Simulation summary

Task: estimate the HSE03 result for HgSe (Fm-3m) (on the lattice of PbSe).
Answer: calculated bandgap energy 0.00 eV
Measurements on unstrained HgSe (F-43m) find a band gap of 0.0 eV (zero-gap material).

Q: What does HSE06@PBE give for Mg$_2$ZnO$_3$ (No. 164) (under biaxial strain of -0.75% in the (0001) plane)?
A: The calculated bandgap energy is 5.03 eV.

Q: What does DFT (r2SCAN) give for MgCuPI (No. 123) (constrained to the MgCuPBr lattice)?
A: The calculated bandgap energy is 0.00 eV.

Task: estimate the DFT (r2SCAN) result for ordered Zn$_{0.5}$Hg$_{0.5}$S$_{0.75}$Se$_{0.25}$ (No. 25) (ε_[100] = +1.6%, uniaxial).
Answer: calculated bandgap energy 0.67 eV

Q: What does DFT (r2SCAN) give for Si$_3$GeSn$_2$ (No. 156)?
A: The calculated bandgap energy is 0.00 eV.

Q: What does DFT (PBEsol) give for Cu$_2$NI (No. 5)?
A: The calculated bandgap energy is 0.00 eV.

Q: What does DFT (LDA) give for Si$_5$C (No. 156)?
A: The calculated bandgap energy is 0.00 eV.

Q: What does LAK give for ordered Si$_{0.5}$Sn$_{0.5}$ (No. 156) (under biaxial strain of -1% in the (11$\bar{2}$0) plane)?
A: The calculated bandgap energy is 0.00 eV.

Task: estimate the rSCAN result for ordered Si$_{1.5}$Ge$_{0.5}$C (No. 8).
Answer: calculated bandgap energy 0.00 eV

Task: estimate the PBE+D3(BJ) result for MnReS$_4$ (No. 2) (ε_[001] = -0.75%, uniaxial).
Answer: calculated bandgap energy 0.68 eV

Task: estimate the PW91 result for TaPbS$_2$ (No. 194).
Answer: calculated bandgap energy 0.00 eV
In experiments on it, the band gap is 0 eV (a metal, no gap).

Task: estimate the vdW-DF2 result for chromium(II,III) fluoride (No. 15) (ferromagnetic (110) planes stacked antiferromagnetically).
Answer: calculated bandgap energy 0.50 eV

Task: estimate the r2SCAN+SOC result for lutetia (No. 160).
Answer: calculated bandgap energy 3.10 eV
When Lu2O3 (cubic, Ia-3) is measured, the band gap is 5.8 eV.

Task: estimate the hybrid DFT (HSE06) result for lead metavanadate (No. 62) (+3.6% [001]/[010] shear strain).
Answer: calculated bandgap energy 3.17 eV
As measured, unstrained PbV2O6 (Pnma) has a band gap of 2.6 eV.

Task: estimate the DFT (PBEsol) result for Na$_6$GeO (No. 187).
Answer: calculated bandgap energy 0.00 eV

Q: What does HSE06@PBE give for ordered Hf$_{0.5}$Zr$_{0.5}$O$_2$ (No. 7) (under biaxial strain of -3% in the (001) plane)?
A: The calculated bandgap energy is 5.97 eV.

Task: estimate the GLLB-SC result for copper zinc tin sulfide (No. 82).
Answer: calculated bandgap energy 1.15 eV

Q: What does DFT (PBEsol) give for NbWAl (No. 187)?
A: The calculated bandgap energy is 0.00 eV.

Task: estimate the DFT (PBEsol) result for InGaZnO4 (R3m) (-4.5% uniaxial strain along [0001]).
Answer: calculated bandgap energy 1.23 eV
As measured, unstrained InGaZnO4 (R-3m) has a band gap of 3.5 eV (single crystal).

Q: What does DFT (PBE) give for Ru$_2$PtNi (No. 123)?
A: The calculated bandgap energy is 0.00 eV.

Task: estimate the DFT (LDA) result for ordered GeS$_{0.25}$Se$_{0.5}$Te$_{0.25}$ (No. 6) (ε_[010] = -2.25%, uniaxial).
Answer: calculated bandgap energy 0.39 eV

Q: What does DFT (PBEsol) give for Sc (R-3m) (+2% biaxial strain in the (0001) plane)?
A: The calculated bandgap energy is 0.00 eV.
Experimentally, unstrained Sc (P63/mmc) has a band gap of 0 eV (a metal, no gap).

Q: What does hybrid DFT (HSE06) give for ordered KTa$_{0.5}$Nb$_{0.5}$O$_3$ (No. 160)?
A: The calculated bandgap energy is 3.54 eV.
As measured, KTa0.5Nb0.5O3 (alloy) has a band gap of 3.6 eV.

Task: estimate the HSE06@PBE result for LaYGa$_2$O$_6$ (No. 155).
Answer: calculated bandgap energy 5.07 eV